Task: estimate the PBE result for InGaO3 (space group Cm) (biaxial ε∥ = -1.5%, (100) plane).
Answer: a-axis length 12.81 Å, cell length b 3.178 Å, c-axis lattice parameter 6.350 Å, density ρ 6.186 g/cm³, average nearest-neighbor distance ⟨dNN⟩ 1.971 Å and shortest Ga–neighbor distance in the first coordination shell 1.898 Å

Q: What does rVV10 give for Sc2Ge2Te5 (space group P-3m1) (biaxial ε∥ = -2%, (0001) plane)?
A: The a-axis length is 4.150 Å, the c-axis lattice parameter is 17.50 Å, the density ρ is 5.554 g/cm³, the average nearest-neighbor distance ⟨dNN⟩ is 2.937 Å, the shortest Ge–neighbor distance in the first coordination shell is 2.994 Å and the distance from germanium to the furthest atom in its first coordination sphere is 3.019 Å.

Q: What does PBE give for Ni15Al4Sb (space group P4/mmm)?
A: The a-axis length is 3.604 Å and the c-axis lattice parameter is 17.82 Å.

Q: What does PBEsol give for Fe2Rh3In (space group P-3m1)?
A: The a-axis length is 4.287 Å, the c-axis lattice parameter is 5.322 Å, the density ρ is 10.49 g/cm³, the average nearest-neighbor distance ⟨dNN⟩ is 2.575 Å, the shortest Rh–neighbor distance in the first coordination shell is 2.540 Å and the distance from rhodium to the furthest atom in its first coordination sphere is 3.186 Å.

Task: estimate the PBEsol result for Sc4InN5 (space group R-3m) (+1.6% biaxial strain in the (0001) plane).
Answer: a-axis length 3.245 Å, c-axis lattice parameter 38.49 Å, density ρ 5.174 g/cm³, average nearest-neighbor distance ⟨dNN⟩ 2.259 Å, shortest Sc–neighbor distance in the first coordination shell 2.237 Å and distance from scandium to the furthest atom in its first coordination sphere 2.269 Å

Q: What does PBEsol give for ordered Sn0.5Ge0.25Si0.25O2 (space group Cmm2)?
A: The a-axis length is 6.407 Å, the cell length b is 6.424 Å, the c-axis lattice parameter is 6.022 Å, the density ρ is 6.245 g/cm³ and the average nearest-neighbor distance ⟨dNN⟩ is 1.878 Å.

Q: What does PBEsol give for Al2NP (space group R3m) (biaxial ε∥ = -1.5%, (0001) plane)?
A: The a-axis length is 3.394 Å, the c-axis lattice parameter is 17.58 Å, the density ρ is 2.812 g/cm³, the average nearest-neighbor distance ⟨dNN⟩ is 2.018 Å, the shortest Al–neighbor distance in the first coordination shell is 1.901 Å and the distance from aluminum to the furthest atom in its first coordination sphere is 2.028 Å.

Q: What does PBE give for NdMn6Pb6 (space group Immm)?
A: The a-axis length is 5.770 Å, the cell length b is 9.629 Å and the c-axis lattice parameter is 10.06 Å.

Q: What does PBE give for Na3GdBr6 (space group R3) (+0.75% uniaxial strain along [0001])?
A: The a-axis length is 7.446 Å, the c-axis lattice parameter is 20.35 Å, the density ρ is 3.598 g/cm³, the average nearest-neighbor distance ⟨dNN⟩ is 2.887 Å, the shortest Br–neighbor distance in the first coordination shell is 2.842 Å and the distance from bromine to the furthest atom in its first coordination sphere is 3.119 Å.

Task: estimate the r2SCAN result for TiWSi4 (space group Amm2).
Answer: a-axis length 3.843 Å, cell length b 3.374 Å, c-axis lattice parameter 12.89 Å, density ρ 6.835 g/cm³ and average nearest-neighbor distance ⟨dNN⟩ 2.545 Å

Q: What does r2SCAN+D3(BJ) give for ordered W0.5Mo0.5Se2 (space group P-6m2) (biaxial ε∥ = +1%, (0001) plane)?
A: The a-axis length is 3.335 Å, the c-axis lattice parameter is 12.98 Å, the density ρ is 7.911 g/cm³, the average nearest-neighbor distance ⟨dNN⟩ is 2.536 Å, the shortest W–neighbor distance in the first coordination shell is 2.538 Å and the distance from tungsten to the furthest atom in its first coordination sphere is 2.538 Å.

Q: What does PBEsol give for IrNi3Ge2Si2 (space group Pm) (+4.5% biaxial strain in the (100) plane)?
A: The a-axis length is 5.057 Å, the cell length b is 3.565 Å, the c-axis lattice parameter is 6.108 Å, the density ρ is 8.591 g/cm³, the average nearest-neighbor distance ⟨dNN⟩ is 2.359 Å and the shortest Ge–neighbor distance in the first coordination shell is 2.380 Å.

Q: What does PBEsol give for AgAu6In5 (space group P3m1)?
A: The a-axis length is 3.161 Å, the c-axis lattice parameter is 27.70 Å, the density ρ is 12.92 g/cm³ and the average nearest-neighbor distance ⟨dNN⟩ is 2.866 Å.

Q: What does r2SCAN give for Hf3Nb4C3N4 (space group Cm) (under uniaxial strain of -1% in the [010] direction)?
A: The a-axis length is 10.60 Å, the cell length b is 3.160 Å, the c-axis lattice parameter is 9.511 Å, the density ρ is 10.46 g/cm³, the average nearest-neighbor distance ⟨dNN⟩ is 2.208 Å and the shortest N–neighbor distance in the first coordination shell is 2.166 Å.

Q: What does r2SCAN give for Pb3ZrTi2O9 (space group P4/mmm)?
A: The a-axis length is 4.034 Å, the c-axis lattice parameter is 11.98 Å, the density ρ is 8.109 g/cm³ and the average nearest-neighbor distance ⟨dNN⟩ is 2.136 Å.

Task: estimate the PBEsol result for Sr2TiMoO6 (space group I4/m).
Answer: a-axis length 5.543 Å, c-axis lattice parameter 7.843 Å, density ρ 5.721 g/cm³ and average nearest-neighbor distance ⟨dNN⟩ 2.114 Å

Task: estimate the PBE result for CuGaSiO4 (space group Cc).
Answer: a-axis length 6.047 Å, cell length b 10.73 Å, c-axis lattice parameter 5.754 Å, density ρ 4.524 g/cm³, average nearest-neighbor distance ⟨dNN⟩ 1.709 Å and conventional-cell β 117.6 °

Task: estimate the PBE result for GeSb (space group Fm-3m).
Answer: a-axis length 5.821 Å, density ρ 6.546 g/cm³, average nearest-neighbor distance ⟨dNN⟩ 2.911 Å, shortest Ge–neighbor distance in the first coordination shell 2.911 Å and distance from germanium to the furthest atom in its first coordination sphere 2.911 Å

In the lab, Li2SiO3 (Cmc21) shows a = 9.394, b = 5.404, c = 4.649 Å (298 K, diffraction, on the paper's own axes) and a density of 2.52 g/cm³ (298 K).
Q: What does PBEsol give for Li2SiO3 (space group Cmc21)?
A: The a-axis length is 9.391 Å, the cell length b is 5.383 Å, the c-axis lattice parameter is 4.666 Å, the density ρ is 2.534 g/cm³ and the average nearest-neighbor distance ⟨dNN⟩ is 1.726 Å.

Q: What does PBEsol give for MnFeNi2 (space group Imm2) (biaxial ε∥ = -1%, (100) plane)?
A: The a-axis length is 3.519 Å, the cell length b is 3.453 Å, the c-axis lattice parameter is 6.925 Å, the density ρ is 9.007 g/cm³, the average nearest-neighbor distance ⟨dNN⟩ is 2.433 Å and the shortest Mn–neighbor distance in the first coordination shell is 2.434 Å.

Task: estimate the r2SCAN result for wurtzite Si0.5Ge0.5 (space group P63mc) (at p = 2 GPa).
Answer: a-axis length 3.874 Å, c-axis lattice parameter 6.405 Å, density ρ 4.019 g/cm³, average nearest-neighbor distance ⟨dNN⟩ 2.378 Å and smallest separation between any silicon atom and another atom 2.378 Å

Q: What does r2SCAN give for NaBiS2 (space group P4/mmm) (at p = 1 GPa)?
A: The a-axis length is 4.039 Å, the c-axis lattice parameter is 5.501 Å, the density ρ is 5.480 g/cm³, the average nearest-neighbor distance ⟨dNN⟩ is 2.750 Å, the shortest Na–neighbor distance in the first coordination shell is 2.750 Å and the distance from sodium to the furthest atom in its first coordination sphere is 2.856 Å.

Q: What does PBE+U give for Ba2NiNbO6 (space group Fm-3m)?
A: The a-axis length is 8.190 Å.

Measurements on unstrained SrIn2As2 (hexagonal EuIn2P2 type, P63/mmc) find a = 4.222, c = 18.11 Å (single crystal, 200 K, single-crystal X-ray diffraction).
Task: estimate the r2SCAN result for SrIn2As2 (space group P63/mmc) (-1.2% uniaxial strain along [11-20]).
Answer: a-axis length 4.248 Å, c-axis lattice parameter 18.27 Å, density ρ 5.469 g/cm³, average nearest-neighbor distance ⟨dNN⟩ 2.799 Å, shortest In–neighbor distance in the first coordination shell 2.711 Å and distance from indium to the furthest atom in its first coordination sphere 2.791 Å

Task: estimate the PBEsol result for ScInO3 (space group R32) (under uniaxial strain of +1.6% in the [11-20] direction).
Answer: a-axis length 5.404 Å, c-axis lattice parameter 14.40 Å, density ρ 5.622 g/cm³, average nearest-neighbor distance ⟨dNN⟩ 2.096 Å, shortest O–neighbor distance in the first coordination shell 2.067 Å and distance from oxygen to the furthest atom in its first coordination sphere 2.288 Å

Task: estimate the PBEsol result for Cu2C (space group Pnnm).
Answer: a-axis length 4.126 Å, cell length b 4.684 Å, c-axis lattice parameter 3.268 Å, density ρ 7.316 g/cm³ and average nearest-neighbor distance ⟨dNN⟩ 1.952 Å

Experimentally, KInP2S7 (C2) has a = 8.751, b = 9.969, c = 6.315 Å (X-ray diffraction on a twinned crystal, on the paper's own axes). Experimentally, unstrained KInP2S7 (phase not stated) has a density of 2.686 g/cm³ (single crystal, calculated from X-ray cell).
Task: estimate the PBEsol result for KInP2S7 (space group C2) (biaxial ε∥ = -1.5%, (001) plane).
Answer: a-axis length 8.629 Å, cell length b 9.827 Å, c-axis lattice parameter 6.396 Å, density ρ 2.734 g/cm³, average nearest-neighbor distance ⟨dNN⟩ 2.200 Å and shortest K–neighbor distance in the first coordination shell 3.325 Å

Task: estimate the PBE result for GaAl4Sb5 (space group R3m) (+1.5% biaxial strain in the (0001) plane).
Answer: a-axis length 4.472 Å, c-axis lattice parameter 53.52 Å, density ρ 4.227 g/cm³, average nearest-neighbor distance ⟨dNN⟩ 2.700 Å, shortest Al–neighbor distance in the first coordination shell 2.698 Å and distance from aluminum to the furthest atom in its first coordination sphere 2.724 Å

Task: estimate the PBEsol result for HfZrTiN3 (space group P3m1) (biaxial ε∥ = +1%, (0001) plane).
Answer: a-axis length 3.167 Å, c-axis lattice parameter 7.576 Å, density ρ 9.071 g/cm³, average nearest-neighbor distance ⟨dNN⟩ 2.200 Å, shortest Hf–neighbor distance in the first coordination shell 2.218 Å and distance from hafnium to the furthest atom in its first coordination sphere 2.230 Å

Task: estimate the PBE result for Fe2Co3Ni2 (space group I4mm) (under uniaxial strain of +3.6% in the [110] direction).
Answer: a-axis length 2.496 Å, c-axis lattice parameter 25.27 Å, density ρ 8.578 g/cm³, average nearest-neighbor distance ⟨dNN⟩ 2.455 Å, shortest Co–neighbor distance in the first coordination shell 2.422 Å and distance from cobalt to the furthest atom in its first coordination sphere 2.607 Å

In the lab, ScAs (NaCl type, Fm-3m) at ambient pressure shows a = 5.46 Å.
Task: estimate the PBEsol result for ScAs (space group Fm-3m) (at p = 16 GPa).
Answer: a-axis length 5.176 Å, density ρ 5.742 g/cm³, average nearest-neighbor distance ⟨dNN⟩ 2.588 Å and average of the 6 shortest interatomic distances from the As site 2.588 Å

Q: What does PBEsol give for Hf2ZrNb2N5 (space group Immm) (biaxial ε∥ = +0.75%, (001) plane)?
A: The a-axis length is 3.172 Å, the cell length b is 4.485 Å, the c-axis lattice parameter is 15.72 Å, the density ρ is 10.46 g/cm³, the average nearest-neighbor distance ⟨dNN⟩ is 2.220 Å and the shortest N–neighbor distance in the first coordination shell is 2.196 Å.